Crystal; Space group; Method; Remark; Result; measured
SnAu₂O₄; P2₁; r²SCAN+rVV10; -; calculated bandgap energy 0.24 eV; -
MgCu₃Si₄O₁₂; Pmma; r²SCAN+U; -; D_calc 3.77 g/cm³; -
HgCl; I4/mmm; r2SCAN; -; V/N 28.2 Å³ per atom; volume 27.35 Å³/atom (diffraction)
Ga₃Cu₅; Pmm2; PBEsol; -; "shear modulus μ 54 GPa; Young's modulus 142 GPa"; -
WNbS₅; Pm; r²SCAN+rVV10; -; formation energy per atom -0.91 eV per atom; -
Fe₂₁NaO₃₂; C2; r²SCAN+U; -; "shear modulus μ 69 GPa; Young's modulus 183 GPa"; -
InCuBiSe₄; R-3m; r²SCAN+rVV10; -; V/N 24.9 Å³ per atom; -
CuIrO2; P-1; r2SCAN; -; "D_calc 10.96 g/cm³; E_hull (compound itself excluded from the hull) 92 meV per atom; cohesive energy (E_coh) 4.82 eV per atom; N(EF) 0.46 per eV per atom"; -
Zr3TaMn3; P6mm; r2SCAN; -; net spin moment 0.34 μ_B/atom; -
FePt2Cr2Te4; P3m1; r2SCAN; -; K0 32 GPa; -
AlTi3N5; Cm; r2SCAN; -; net spin moment 0.00 μ_B/atom; -
AlFe₁₀B₃; Fm-3m; r2SCAN; -; "largest site-resolved magnetic moment 2.58 μB; saturation magnetization 1.81 T; absolute DOS spin polarization at EF 30 %; E(lowest non-FM order) − E(FM) 181 meV per magnetic atom"; -
In2Si2O7; C2/m; DD-r²SCANH with spin-orbit coupling; -; bandgap difference (lowest direct − fundamental, DD-r2SCANH) 0.12 eV; -
Cu₅TeS₄; I-4m2; r²SCAN+rVV10; -; net spin moment 0.00 μ_B/atom; -
CuNa₂P; Cmcm; r²SCAN+rVV10; -; "D_calc 3.05 g/cm³; E_hull (compound itself excluded from the hull) -39 meV per atom; cohesive energy (E_coh) 2.94 eV per atom"; -
NbFeNiAs; Cmcm; r²SCAN+rVV10; -; "D_calc 8.43 g/cm³; E_hull (compound itself excluded from the hull) 60 meV per atom; cohesive energy (E_coh) 5.32 eV per atom; N(EF) 0.53 per eV per atom"; -
Sc2NbO5; Cmcm; r2SCAN; the magnetic order is undecided; net spin moment 0.00 μ_B/atom; -
CoB₄O₆F₂; P-3; r²SCAN+U+rVV10; the magnetic order is undecided; "largest site-resolved magnetic moment 2.65 μB; saturation magnetization 0.30 T; E(lowest non-FM order) − E(FM) 0.0 meV per magnetic atom"; -
ZnCd₂Cu₄Ni₃Hf₂; Cmc2₁; r²SCAN+rVV10; -; V/N 13.8 Å³ per atom; -
YMoSbO7; P-3; HSE06; -; calculated bandgap energy 3.23 eV; -
BiIn₂BaSb; R-3m; r²SCAN+rVV10; -; "shear modulus μ 21 GPa; Young's modulus 52 GPa"; -
Ti2GeO3; Imm2; r²SCAN+U; -; net spin moment 0.00 μ_B/atom; -
TiMnTe₂; Pmmn; r²SCAN+rVV10; -; formation energy per atom -0.65 eV per atom; -
La4Rh3Se; R-3m; r2SCAN; -; "D_calc 7.37 g/cm³; N(EF) 0.358 per eV per atom"; -